Computed values

PET-MAD-S 1.6 (machine-learned potential) predicts that SrCa3Hg2Sn2 in P-4m2 (+3% uniaxial strain parallel to [001]) has a volume of 29.6 Å³/atom.
PBEsol0 predicts that Hg4CdSeTe4 in R3m (with the lattice vectors of Hg4ZnSeTe4) has a theoretical smallest direct gap of 0.539 eV.
LDA predicts that AuCu2Br3 in P3m1 has a formation energy of -0.32 eV/atom.
PBEsol predicts that rock-salt CrN in Fm-3m (remark: not the ground state) has a bulk modulus of 209 GPa. Experiment gives CrN (Fm-3m) a bulk modulus of 257 GPa (powder, 300 K, synchrotron X-ray diffraction in a large-volume press).
SevenNet-0 (machine-learned potential) gives HfSnO4 in Cmmm a volume of 12.7 Å³/atom.
LAK gives Sn2SiGeO8 in Imm2 a volume of 10.5 Å³/atom.
WC predicts that In2AlP2As in P3m1 (at 1 GPa) has a theoretical band gap of 0.78 eV.
HSE06@PBE gives BaSrHfZrO6 in R-3m a theoretical smallest direct gap of 5.277 eV.
WC gives GeHf3O8 in C2 (sheared by +1.12% between the [001] and [010] axes) an electron effective mass of 0.81 m_e.
PBE predicts that a two-dimensional crystal of ordered Hf0.5Ti0.5Se2 (uniaxially strained by +1% along a shortest lattice vector) has a lattice constant a of 3.699 Å, a lattice constant b of 6.330 Å, a mean distance to the nearest neighbour of 2.606 Å, a height between the outermost atoms of 3.157 Å, a shortest distance from Hf to its first shell of neighbours of 2.663 Å and a longest distance from Hf to its first shell of neighbours of 2.673 Å.
r2SCAN predicts that wurtzite GaSb has a volume of 28.7 Å³/atom.
PBE gives NiCu in P4/nmm (remark: doubtful: it includes the strain energy of another functional's geometry) a formation energy of 0.04 eV/atom.
r2SCAN gives VMn3P4O16 in Pm a magnetic moment of 0.58 μB/atom.
r2SCAN predicts that Hf3NbO8 in Amm2 has a density of states within about 0.4 eV of the Fermi level of 0.308 states/eV per atom.
SevenNet-l3i5 (machine-learned potential) predicts that ordered Ge0.25Si0.75 in P3m1 has a volume of 21.2 Å³/atom.
PBE gives Ba2BiTaO6 in I4/m a theoretical band gap of 2.59 eV. Experiment gives Ba2BiTaO6 (R-3) a band gap of 3.2 eV (film, 40 nm, optical absorption).
PBE gives ScN in P6_3mc (with the lattice vectors of GaN) a static dielectric constant of 11.2. Experimentally, ScN (Fm-3m) has a static permittivity of 29.5 (film, spectroscopic ellipsometry).
optB88-vdW gives CaPb2Ti3O9 in P4mm a hole mass (harmonic mean over directions) of 0.697 m_e.
LDA predicts that Cu2ZrP2 in P-3m1 has a volume of 14.8 Å³/atom.
LDA predicts that ordered Al0.75In0.25N in I4/mmm (-1.2% uniaxial strain parallel to [001]) (remark: doubtful) has a hole mass (harmonic mean over directions) of 0.468 m_e.
revPBE gives PbFe2TiO6 in R3 a largest spin moment on one atom of 3.682 μB.
PBE gives ordered Ga0.5Al0.5 in P-3m1 (+2.4% biaxial strain parallel to (0001)) a lattice constant a of 2.990 Å, a lattice constant c of 14.10 Å, a density of 4.413 g/cm³, a mean distance to the nearest neighbour of 2.887 Å, a shortest distance from Al to its first shell of neighbours of 2.848 Å and a longest distance from Al to its first shell of neighbours of 2.990 Å.
PBE+U predicts that Ca2CoOsO6 in P2_1/c has a lattice constant a of 5.407 Å, a lattice constant b of 5.646 Å, a lattice constant c of 9.403 Å and a β of the conventional cell of 124.9 °. Measurements on it find a = 5.392, b = 5.556 Å (300 K, neutron powder diffraction, on the paper's own axes).
AM05 gives beta-quartz SiO2 a theoretical band gap of 5.70 eV. Experimentally, SiO2 (amorphous) has a band gap of 8.9 eV (approximate).